Simulation summary

When α-cristobalite SiO2 (P43212) is calculated with LDA, the lattice constant a is 4.957 Å, the lattice constant c is 6.885 Å, the density is 2.359 g/cm³, the mean distance to the nearest neighbour is 1.613 Å and the shortest distance between two atoms is 1.613 Å. In experiments on it, a = 4.973, c = 6.95 Å (low-cristobalite, X-ray diffraction) and the density is 2.3 g/cm³ (low cristobalite, 296 K).
When Na6SiTe (P-6m2) is calculated with GGA-PBE, the lattice constant a is 5.302 Å, the lattice constant c is 9.557 Å, the density is 2.096 g/cm³, the mean distance to the nearest neighbour is 2.948 Å and the shortest distance between two atoms is 2.875 Å.
When Zn₇S₄Se₂Te (R3m, #160) is calculated with r²SCAN, the lattice constant a is 3.941 Å and the lattice constant c is 67.67 Å.
When a Cr(Mo) center (15-fold site) in Mo₅Si₃ (P6₃/mcm, #193) (1 in 20) is calculated with GGA-PBE, the lattice constant a is 7.287 Å, the lattice constant c is 5.069 Å, the mean distance from the doped site to its 15 nearest neighbours is 2.925 Å and the change in volume per atom is -0.310 %.
When a S(Se) center in pyrite-type ZnSe₂ (1 in 16) is calculated with GGA-PBEsol, the lattice constant a is 6.217 Å, the mean distance from the doped site to its 4 nearest neighbours is 2.478 Å and the change in volume per atom is -0.971 %.
When BaZnAsF (P4/nmm, #129) is calculated with GGA-PBEsol, the lattice constant a is 4.202 Å and the lattice constant c is 9.430 Å. Measurements on it find a = 4.235, c = 9.543 Å (powder XRD).
We ran GGA-PBE on a two-dimensional (2D) nanosheet of HfTiS₂Se₂ and found that its lattice constant a is 3.601 Å, its lattice constant b is 6.230 Å and its height between the outermost atoms is 3.028 Å.
We ran GGA-PBE on a N(O) center in Li₈HfO₆ (R3̄, #148) (8.33% N) and found that its lattice constant a is 5.511 Å, its lattice constant c is 15.57 Å, its mean distance from the doped site to its 6 nearest neighbours is 2.097 Å and its change in volume per atom is 1.448 %.
When Cd₃S₂Se (P3m1, #156) is calculated with GGA-PBE, the lattice constant a is 4.249 Å and the lattice constant c is 20.78 Å.
We ran GGA-PBE on Si substituting for In in defect stannite ZnIn2Se4 (I-42m) (10% Si) and found that its lattice constant a is 5.855 Å, its lattice constant c is 11.49 Å, its mean distance from the doped site to its 4 nearest neighbours is 2.339 Å and its change in volume per atom is -0.653 %.
We ran GGA-PBEsol on a Pb(Al) center in GaAlO₃ (R3c, #161) (1 in 8) and found that its lattice constant a is 4.975 Å, its lattice constant c is 13.39 Å, its mean distance from the doped site to its 6 nearest neighbours is 2.243 Å and its change in volume per atom is 4.978 %.
When a Bi(Sn) center (site 1 of 2) in SnGeSiN₄ (Pm, #6) (1 in 4) is calculated with GGA-PBEsol, the lattice constant a is 8.094 Å, the lattice constant b is 3.126 Å, the lattice constant c is 7.905 Å, the mean distance from the doped site to its 4 nearest neighbours is 2.147 Å and the change in volume per atom is 0.607 %.
When a Ga(Si) center (site 2 of 2) in HfZrSi₂O₈ (I4̄m2, #119) (1 in 8) is calculated with LDA, the lattice constant a is 6.556 Å, the lattice constant c is 5.988 Å, the mean distance from the doped site to its 4 nearest neighbours is 1.789 Å and the change in volume per atom is 1.420 %.
We ran GGA-PBEsol on Ga substituting for Pt in FePtNi (P3m1) (25% Ga) and found that its lattice constant a is 2.621 Å, its lattice constant c is 6.257 Å, its mean distance from the doped site to its 12 nearest neighbours is 2.635 Å and its change in volume per atom is -1.399 %.
When Tl₂CdSnTe₄ (I4̄2m, #121) is calculated with GGA-PBE, the lattice constant a is 8.690 Å, the lattice constant c is 7.310 Å, the density is 6.919 g/cm³, the mean distance to the nearest neighbour is 3.034 Å and the shortest distance between two atoms is 2.815 Å. Experimentally, it has a = 8.425 Å.
We ran PBE+D3(BJ) on Sn substituting for In (site 3 of 3) in Ag7In3 (P3m1) (16.7% Sn) and found that its lattice constant a is 3.017 Å, its lattice constant c is 24.38 Å, its mean distance from the doped site to its 9 nearest neighbours is 3.034 Å and its change in volume per atom is 0.381 %.